{"formula": "Ca2Mn3O8", "sg": "C2/m", "xc": "derived from a Pourbaix diagram (r2SCAN+U, with tabulated energies of ions and oxides)", "worst-case Pourbaix instability ΔG_pbx normalised per manganese atom (pH = 14, E = 0.6 to 1.5 V) [eV]": 0.44}
{"formula": "Cd2Mn3O8", "sg": "C2/m", "case": "pH: 14", "xc": "derived from a Pourbaix diagram (r2SCAN, with tabulated energies of ions and oxides)", "worst-case Pourbaix instability ΔG_pbx normalised per manganese atom (pH = 14, E = 0.6 to 1.5 V) [eV]": 0.37}
{"formula": "Mn2ScO5(OH)", "sg": "Cm", "xc": "derived from a Pourbaix diagram (r2SCAN+rVV10, with tabulated energies of ions and oxides)", "worst-case Pourbaix instability ΔG_pbx normalised per manganese atom (pH = 14, E = 0.6 to 1.5 V) [eV]": 0.49}
{"formula": "4H-SrMnO3", "sg": "P63/mmc", "xc": "derived from a Pourbaix diagram (r2SCAN+U, with tabulated energies of ions and oxides)", "worst-case Pourbaix instability ΔG_pbx normalised per manganese atom (pH = 14, E = 0.6 to 1.5 V) [eV]": 0.69}